Calculated properties

At the LDA level, SnAgSb in No. 216 shows a formation enthalpy of 0.0 eV atom⁻¹.
At the r2SCAN level, Zn6CuMn in No. 123 shows a total magnetic moment per atom of 0.4 μB per atom.
Measurements on unstrained BaF2 (fluorite, Fm-3m) find a smallest direct gap of 11.0 eV (single crystal, Γ15-Γ1 interband transition, above exciton peak, reflection spectra). According to HSE06, cubic BaF2 (+1.6% (110) biaxial strain) has a theoretical direct band gap of 8.777 eV.
According to PBEsol+DMFT, Rh2Ni2Mg3In in Fmmm has a largest long-lived d-shell local moment in the paramagnetic state of 0.039 Bohr magnetons, a largest instantaneous d-shell magnetic moment of 1.006 Bohr magnetons and a quasiparticle mass enhancement of 1.198.
At the r2SCAN level, WMoNb2V2P6 in No. 146 shows a formation enthalpy of -0.8 eV atom⁻¹.
At the HSE06 level, Au4RbKCs2Se4 in No. 44 shows a mean nearest-neighbour (NN) distance of potassium for a coordination number of 13 of 3.917 Å.
According to PBEsol, V2CN in No. 38 (at the lattice parameters of Ta2CN) has a mean density of states in a window of roughly ±0.4 eV centred on EF of 0.600 states/eV per atom.
According to B1WC, Fe3Ru3TiHf2Si3 in No. 44 has a theoretical Eg of 1.4 eV.
At the HSE12 level, rhombohedral Sb in R-3m (remark: doubtful: the k-mesh, or the interpolation on it, may be too coarse) shows a mean density of states in a window of roughly ±0.2 eV centred on EF of 0.042 states/eV per atom.
At the MACE-MPA-0 (machine-learned potential) level, Cr4MnCaSe8 in No. 216 shows a formation enthalpy of -0.7 eV atom⁻¹.
According to MACE-MPA-0 (machine-learned potential), Heusler AlNi2Ta (remark: without LO-TO splitting) has a maximum zone-center phonon frequency (no LO-TO splitting) of 276 cm-1.
According to r2SCAN, IrCrO4 in Cmmm has a total magnetic moment per atom of 0.2 μB per atom.
According to r2SCAN+rVV10, MoZrSe3Te in No. 156 has a mean atomic volume of 24 Å³ per atom.
At the MS0 level, Ag2NaCl3 in No. 139 shows a formation enthalpy of -0.9 eV atom⁻¹.
According to LDA, BaIrGe2 in R-3m has a mean atomic volume of 22 Å³ per atom.
According to DSH, HgBa2O3 in No. 166 has a theoretical Eg of 4.6 eV.
According to HSE06, CdMgSi2P4 in No. 82 (-1.2% (001) biaxial strain) has a cell length a of 5.631 Å, a c-axis length of 10.51 Å, a density of 3.157 g/cm³, a mean NN distance of 2.321 Å, a shortest P nearest-neighbour distance of 2.248 Å and a d_max from P to its first coordination shell of 2.558 Å.
According to r2SCAN, MgSnP2 in I-42d (+2.4% uniaxial strain along [110]) has a mean atomic volume of 25 Å³ per atom.
Measurements on unstrained LiI (rock salt, Fm-3m) find a band gap of 6.1 eV (mostly low-temperature values). According to DD-r2SCANH, LiI in No. 164 (+0.5% [1-100] uniaxial strain) has a theoretical direct band gap of 6.679 eV.
At the optB86b-vdW level, InBiSb2Te6 in No. 8 shows a theoretical Eg of 0.2 eV.
According to PBEsol, Ge3Si in No. 164 has a mean atomic volume of 22 Å³ per atom.
According to r2SCAN+rVV10, Ni2CuMo in No. 119 has a mean atomic volume of 12 Å³ per atom.
According to TASK, PbAgCl3 in No. 6 has an electron effective mass m* of 0.97 m0.
According to DD-PBE0, Al2STe2 in No. 109 has a theoretical Eg of 2.8 eV.
At the LC-ωPBE level, Mg3RbCs2H9 in No. 166 shows a minimum optical phonon frequency ω_min at the Γ point (imaginary modes negative) of 58.70 cm-1.
At the r2SCAN level, ZrAuZn4 in P6/mmm shows a bulk resistivity × MFP, c direction of 8.855 10⁻¹⁶ Ω m².
According to HSE06, AlSc2Y2N5 in No. 160 has a theoretical direct band gap of 2.037 eV.
According to PET-OMat-S+D3(BJ) (machine-learned potential), GaAl5InP4Sb3 in No. 8 has a G_VRH of 33.71 GPa, an isotropic Young's modulus in the Voigt–Reuss–Hill (VRH) scheme of 86.21 GPa, a highest Gamma-point phonon wavenumber of the calculated cell of 432.9 cm-1, an energy relative to the composition-weighted average of InGa6P4Sb3 and InAl6P4Sb3 in their Cm forms of 5.968 meV per atom, a Voigt-Reuss-Hill Poisson ratio ν_VRH of 0.279 and a hardness (Vickers, empirical estimate) of 5.090 GPa.
According to WC, WTaHf2Si2 in No. 115 has a mean density of states in a window of roughly ±0.4 eV centred on EF of 0.413 states/eV per atom.
Measurements on HfSiO4 (I41/amd) find a highest zone-centre phonon of 1018 cm⁻¹ (Raman spectroscopy). At the PBEsol level, HfSiO4 in No. 216 (remark: without LO-TO splitting) shows a maximum zone-center phonon frequency (no LO-TO splitting) of 1067 cm-1.
At the r2SCAN level, Li3CuCl4 in I-42m shows a mean atomic volume of 20 Å³ per atom.
According to HSE06, PbF3 in No. 225 has a mean atomic volume of 23 Å³ per atom.